DFT results

## orthorhombic intermetallic Pt5Pb (space group Cmmm)
DFT (r2SCAN) results
atomic volume: 16.5 Å3/atom

## 2H delafossite CuAlO2
DFT-PBEsol results
atomic volume: 9.9 Å3/atom
measured: volume 9.99 Å³/atom (diffraction)

## trigonal Sn2ZnCdTe4 (tin zinc cadmium telluride) (space group P3m1), superlattice with 2/2 periodicity
rev-vdW-DF2 results
atomic volume: 34.9 Å3/atom

## trigonal Mn2Co2SiGe (space group P-3m1), superlattice with 2/2 periodicity
DFT (r2SCAN) results
calculated Eg: 0.00 eV

## CuPdAu2Ni2Sn4 (space group P3m1), 1 + 1 superlattice
DFT (LDA) results
DOS within ~0.4 eV of EF: 0.354 states/eV per atom

## orthorhombic intermetallic Mn3Co (space group Pmmn)
DFT (LDA) results
remark: doubtful: it includes the strain energy of another functional's geometry
formation energy per atom: -0.11 eV atom⁻¹

## monoclinic intermetallic CrIrCo (space group P21/m)
MACE-MPA-0 (machine-learned potential) results
atomic volume: 12.1 Å3/atom

## orthorhombic Ca2CdZnSe4 (calcium cadmium zinc selenide) (space group Pmm2)
DFT-PBEsol results
electron effective mass: 0.19 m_0

## TiNbPt2Si2 (space group Pmc21), 1 + 1 superlattice
DFT-PBEsol results
remark: doubtful: the average over energy may be far from the value at the Fermi level itself, and can even change the other way
DOS within ~0.4 eV of EF: 0.543 states/eV per atom

## hexagonal Mn2Al4GaGe (manganese aluminum gallium germanide) (space group P-6m2), superlattice with 1/1 periodicity
EV93 results
calculated Eg: 0.00 eV

## Al2PSb (space group R-3m)
SevenNet-l3i5 (machine-learned potential) results
formation energy per atom: -0.14 eV atom⁻¹

## orthorhombic intermetallic HfZr2Pt3 (space group Immm)
PET-MAD-S 1.6 (machine-learned potential) results
isotropic shear modulus μ (Hill approximation): 57.33 GPa
E_Hill: 154.3 GPa
ω_max(Γ) of the simulation cell: 182.9 cm^-1
polycrystalline Poisson's ratio ν (Hill average): 0.346
polycrystalline longitudinal elastic wave velocity vl: 4.202 km s⁻¹
transverse sound velocity vt of the polycrystalline aggregate: 2.038 km s⁻¹